rhombohedral zinc ferrite (space group R3m, No. 160)
functional: hybrid DFT (HSE06)
computed energy band gap: 2.7 eV
expt.: ZnFe2O4 (Fd-3m): band gap = 1.96 eV

orthorhombic ZrAsTe (space group Immm, No. 71)
functional: hybrid DFT (HSE06)
computed energy band gap: 0.0 eV

triclinic C₇H₁₀AgN₃O₃ (space group P-1, No. 2)
functional: hybrid DFT (HSE06)
computed energy band gap: 3.7 eV

RbUS4 (space group C2/c)
functional: r2SCAN+rVV10
computed energy band gap: 1.1 eV

monoclinic SnCa₄Se₅ (space group C2/m, No. 12)
functional: hybrid DFT (HSE06)
computed energy band gap: 2.5 eV
expt.: Sn0.2Ca0.8Se (alloy, Fm-3m): band gap = 2.0 eV (film)

triclinic Li₇SbO₆ (space group P1, No. 1)
functional: DFT (r2SCAN)
computed energy band gap: 4.5 eV

monoclinic PbNa₄Ge₂S₆ (space group C2, No. 5)
functional: hybrid DFT (HSE06)
computed energy band gap: 2.8 eV
expt.: PbNa4Ge2S6 (monoclinic): band gap = 2.43 eV

Rb2K3NaBr6 (space group C2/m)
functional: hybrid DFT (HSE06)
computed energy band gap: 5.5 eV

monoclinic ZrSr₂F₈ (space group C2/m, No. 12)
functional: DFT (r2SCAN)
computed energy band gap: 6.2 eV

Li2CdSnBr6 (space group R3)
functional: hybrid DFT (HSE06)
computed energy band gap: 3.4 eV

monoclinic C₄H₁₂N₁₈O₄Zn (space group P2₁/c, No. 14)
functional: r2SCAN+rVV10
computed energy band gap: 3.8 eV

monoclinic ordered Hg₀.₅Cd₀.₅InI₂ (space group C2/m, No. 12)
functional: r2SCAN+rVV10
computed energy band gap: 1.1 eV